Calculated properties

crystal  space group  system  functional  remark  calculated E_gap [eV]  experimental value
hexagonal WMoS2Se2  P-6m2, no. 187  +0.75% biaxial strain in the (0001) plane  PBE+D3(BJ)  -  0.77  WMoS2Se2 (alloy, P63/mmc): optical gap = 1.74 eV (nanostructure, UV-Vis absorbance)
tetragonal Ga2CuAgSe4  I-4, no. 82  +1% biaxial strain in the (001) plane  DFT-PBE  -  0.00  -
orthorhombic Zr2FeLiO6  Pmm2, no. 25  at 8 GPa  DFT-HSE06  -  1.61  -
zinc-blende cadmium monoxide  -  -0.75% biaxial strain in the (001) plane  PBEsol0  -  1.57  unstrained CdO (phase not stated): band gap = 0.84 eV (indirect)
InGaAl4P6  C222  -  PBE+D3(BJ)  -  1.62  -
Cu3Au-type Ir3Pa  -  +1.2% biaxial strain in the (001) plane  DFT-PBEsol  -  0.00  -
β-trisilicon tetranitride  P63/m, no. 176  +4.5% shear strain between [0001] and [11-20]  HSE06@PBE  -  5.72  unstrained Si3N4 (amorphous): band gap = 5.0 eV (approximate value)
orthorhombic Sn4Cu3Au  Pmma, no. 51  +2% biaxial strain in the (001) plane  DFT-r2SCAN  -  0.00  -
Bi2Se2Te  -  sheet, +1.5% biaxial strain in its plane  PBEsol+D3(BJ)  -  1.06  -
WTeSe  -  isolated sheet  DFT (LDA)  -  1.41  -
rhombohedral TiPS3  R-3, no. 148  -  DFT-HSE06  doubtful: a missing or small moment may come from starting with too little spin, or none  0.00  -
rhombohedral Si5C4Ge  R3m, no. 160  -  MS2  -  0.00  -
molybdenum(IV) oxide  -  isolated sheet, +2% biaxial strain in its plane  DFT-HSE06  -  1.10  -
trigonal elemental selenium  -  -  DFT-r2SCAN  -  1.11  band gap = 1.84 eV (gray, helical chains)
cubic perovskite calcium hafnium oxide  -  -  GW (G0W0@PBE)  -  5.06  -
trigonal HgCd5S2Se4  P3m1, no. 156  -  r2SCAN+D3(BJ)  -  0.59  -
LiFePO4  Pnma  +1.5% uniaxial strain along [100], other dimensions held  DFT-PBEsol  not the ground state; doubtful: the gap is so narrow that the bands may be crossed or inverted  0.13  -
cubic SnZrSr2O6  Fm-3m, no. 225  -  HSE06@PBE  -  5.99  -
monoclinic iron(III) oxychloride  P2/c, no. 13  -  HSE03  -  2.65  FeOCl (Pmmn): band gap = 1.9 eV
WMoSe4  P-6m2  +2.4% biaxial strain in the (0001) plane  GLLB-SC  -  1.01  Mo0.5W0.5Se2 (monolayer, P63/mmc): optical gap = 1.57 eV (monolayer, 300 K, photoluminescence)
NaNbO3  Amm2  -  GW (G0W0@PBE)  -  3.43  NaNbO3 (Pbcm): band gap = 3.4 eV (approximate typical value)
orthorhombic TiHf3O8  C222, no. 21  +2% biaxial strain in the (001) plane  r2SCANh  -  4.34  -
trigonal Cd4Se3Te  P3m1, no. 156  +3% uniaxial strain along [0001], other dimensions held  r2SCAN+SOC  -  0.15  -
trigonal Ge3Si  P3m1, no. 156  -1.5% uniaxial strain along [0001], other dimensions held  DFT-HSE06  -  0.53  -